trigonal beryllium selenate (#152) / Boltzmann equation in r²SCAN+rVV10 / off-diagonal share of the lattice thermal conductivity at 300 K from r2SCAN Boltzmann transport 5.44 % / highest-to-lowest directional ratio of lattice thermal conductivity κ$_l$ at 300 K obtained by solving the BTE with r2SCAN force constants 1.86 / smallest eigenvalue of the κ$_L$ tensor at 300 K (r2SCAN-BTE) 5.33 W/mK / mean ratio of phonon line width to phonon frequency at 300 K (DFT-BTE, r2SCAN) 1.50 % / average lattice thermal conductivity at 300 K (r2SCAN+rVV10) 6.9 W/mK
Ba6Ni5O15 (R32) / r²SCAN+U / K$_0$ 109 GPa
hexagonal Ca$_3$Mg$_6$Ge$_2$Si$_3$ (#176), (11$\bar{2}$3) face / r2SCAN / work function φ 3.7 eV
tetragonal SrSnSb$_2$ (#122) / r²SCAN+rVV10 / net magnetization 0.0 μ_B/atom
hexagonal TlScSe$_2$ (#194) / r²SCAN+rVV10 / crystallographic density D$_x$ 6.61 g/cc / energy above the lowest-energy combination of other phases -46 meV/atom / cohesion energy 4.45 eV per atom
hexagonal arsenious sulfide (#173), temperature: 600, bands: hse06, carriers: electrons, doping: 21 / r²SCAN's bands fitted to HSE06's (with spin-orbit coupling) / bandgap of the input band structure (HSE06 with SOC) 2.16 eV
SrCdO2 (Fd-3m, #227) / r2SCAN / volume 15 Å³/atom
monoclinic As$_2$TeO$_8$ (#9) / HSE06 / calculated band-gap energy 3.5 eV
cubic In$_3$S$_4$ (#227), compare: mixture / PBEsol / V$_{PBEsol}$ 23.71 Å³/atom / formation energy calculated with the PBEsol functional -0.525 eV per atom; vs experiment: volume 22.02 Å³/atom (diffraction)
orthorhombic Sr$_2$Pb (#62) / HSE06 with spin-orbit coupling / signed inversion gap at the HSE06 level (positive if normal, negative if inverted) 0.06 eV / energy gap E$_g$ from HSE06 with spin-orbit interaction 0.06 eV / topological energy gap from the HSE06 hybrid functional 0.00 eV
hexagonal GaB$_2$ (#191) / r2SCAN / crystallographic density D$_x$ 5.40 g/cc / energy above the lowest-energy combination of other phases 406 meV/atom / cohesion energy 4.67 eV per atom / total DOS at the Fermi energy 0.15 per eV per atom
triclinic TlBiNiMnO$_6$ (#2) / r²SCAN+DMFT at 600 K with no U on the anions, paramagnetic, at long wavelengths / static electronic refractive index (DFT+DMFT) 2.96
orthorhombic BaPt$_3$Zn$_2$ (#63), (100) face / r²SCAN+rVV10 / γ$_{surf}$ 1.2 J/m^2
rhombohedral TaW$_6$ (#166), (11$\bar{2}$0) face / r²SCAN+D4 / γ$_{surf}$ 3.7 J/m^2
cubic niobium(II) oxide (#221), (100) face / r2SCAN / γ$_{surf}$ 1.7 J/m^2
NaLuMg6S8 (R-3m), temperature: 300 / r2SCAN / κ$_L$ along the highest-κ direction at 300 K (r2SCAN, BTE) 12.13 W/mK / isotope-pure κ$_{ph}$ at T = 300 K, averaged over directions (BTE, r2SCAN) 9.08 W/mK / four-phonon (4ph) share of scattering among the phonons responsible for heat transport at 300 K from the Peierls–Boltzmann equation in r2SCAN 15.2 % / thermal-conductivity-weighted median phonon mean free path at 300 K from r2SCAN BTE calculations 27.8 nm / κ$_{lat}$ along the a axis at 300 K from the phonon Boltzmann equation in r2SCAN 12.13 W/mK / lattice thermal conductivity along the b axis at 300 K (BTE, r2SCAN) 12.13 W/mK
orthorhombic aluminum(III) oxide (#33) / r2SCAN / κ$_{lat}$ along the a axis at 600 K from the phonon Boltzmann equation in r2SCAN 5.85 W/mK / lattice thermal conductivity along the b axis at 600 K (BTE, r2SCAN) 4.56 W/mK / c-axis κ$_{lat}$ at 600 K from first-principles Boltzmann transport (r²SCAN) 4.19 W/mK / thermal-conductivity-weighted median phonon mean free path at 600 K from r2SCAN BTE calculations 11.4 nm / isotope-pure κ$_{ph}$ at T = 600 K, averaged over directions (BTE, r2SCAN) 4.89 W/mK / four-phonon (4ph) share of scattering among the phonons responsible for heat transport at 600 K from the Peierls–Boltzmann equation in r2SCAN 19.0 %
ThRu4As12 (Im-3), temperature: 300, grain: 50 / Boltzmann equation in PET-MAD, on a structure that the potential relaxed and DFT didn't / Tr(κ$_L$)/3 at 300 K (BTE, ML interatomic potential) 3.59 W/mK / κ$_{ph}$ at 300 K along the most thermally conductive direction, from the BTE using a machine learning potential (MLP) 3.59 W/mK / lattice thermal conductivity along the least conductive direction at 300 K (BTE, machine-learned potential) 3.59 W/mK / ratio of largest to smallest principal lattice thermal conductivity at 300 K from the phonon Boltzmann equation with a machine-learnt potential 1.00 / orientation-averaged phonon thermal conductivity at 300 K excluding phonon-isotope scattering (BTE with MLIP force constants) 3.63 W/mK / phonon ⟨Γ/ω⟩ at 300 K (MLIP, BTE) 1.08 %
calcite-type AlBO3 (R-3c), temperature: 300, grain: 20, mass of: Al, mass: 58.9 / Boltzmann equation in r²SCAN, with Al's mass set to 58.9 / relative coherence contribution to the lattice thermal conductivity at 300 K (BTE, r2SCAN, one element's mass changed) 1.36 % / r2SCAN BTE 4ph share of heat-carrying phonon scattering at T = 300 K with mass substitution on one element 2.3 % / phonon MFP at 50% κ$_L$ accumulation at 300 K from the r2SCAN BTE with the atomic mass of one element modified 54.6 nm / lattice thermal conductivity along the a axis at 300 K from the Boltzmann transport equation in r2SCAN with the atomic mass of one element changed 27.50 W/mK / b-axis lattice thermal conductivity at 300 K (BTE, r2SCAN) with the atomic mass of one element changed 27.50 W/mK / lattice thermal conductivity along the c axis at 300 K (BTE, r2SCAN, one element's mass modified) 26.35 W/mK
monoclinic CsZnInAs$_2$ (#12) / AMSET (on HSE06's bands) / μ$_e$ in the photodiode 57.8 cm2/V·s / μ$_p$ in the photodiode 26.3 cm2/V·s
ScNi2B2C (I4/mmm) / r2SCAN / formation energy -0.5 eV per atom
monoclinic SrLa$_2$C$_6$ (#4) / strained cells' stresses (r²SCAN) / P-wave modulus M as provided to AMSET 142 GPa
monoclinic In$_4$S$_3$ (#10) / r2SCAN / net magnetization 0.0 μ_B/atom
CuAu-ordered copper indium disulfide (#115) / HSE06 / volume 22 Å³/atom; vs experiment: CuInS2 (I-42d): volume 21.22 Å³/atom (diffraction)